La2ScV in Pmm2 was studied in DFT-LDA, where its net spin moment equals 0.5 μB per atom. Within HSEsol, AgCrS2 in R3m ((0001) biaxial strain, ε = -2%) is found to have a net spin moment of 0.8 μB per atom. Within RPBE, MnSbO3 in R3m is found to have a net spin moment of 0.8 μB per atom. Measurements on unstrained Fe0.5Ni0.5 (alloy, Fm-3m) find a saturation moment per atom of 1.69 μB (experimental value quoted from Swartzendruber et al.). Within r2SCAN meta-GGA, tetrataenite (FeNi) ((001) biaxial strain, ε = -1%) is found to have a net spin moment of 1.7 μB per atom. Mn5FeGe2 in Amm2 ([100]–[010] shear strain: +1.5%) was studied in GGA-PBEsol, where its net spin moment equals 1.1 μB per atom. Within GGA-PBE, CrNiAg4 in P6222 is found to have a net spin moment of 0.7 μB per atom. Ca2TiFeO6 in P4/mmm was studied in GGA-PBEsol, where its net spin moment equals 0.3 μB per atom. CCTO (CaCu3Ti4O12) was studied in GGA-PBEsol, where its net spin moment equals 0.1 μB per atom. Within GGA-PBEsol, Fe3NiB2 in Cmcm (-1% biaxial strain in the (001) plane) is found to have a net spin moment of 0.9 μB per atom. Mn2CoNi in Pmmm (at 12 GPa) was studied in r2SCAN meta-GGA, where its net spin moment equals 0.3 μB per atom. Mn2SiTeO7 in Cm was studied in GGA-PBEsol, where its net spin moment equals 0.7 μB per atom. Within r2SCAN meta-GGA, Mn2PCl in R-3m is found to have a net spin moment of 0.0 μB per atom.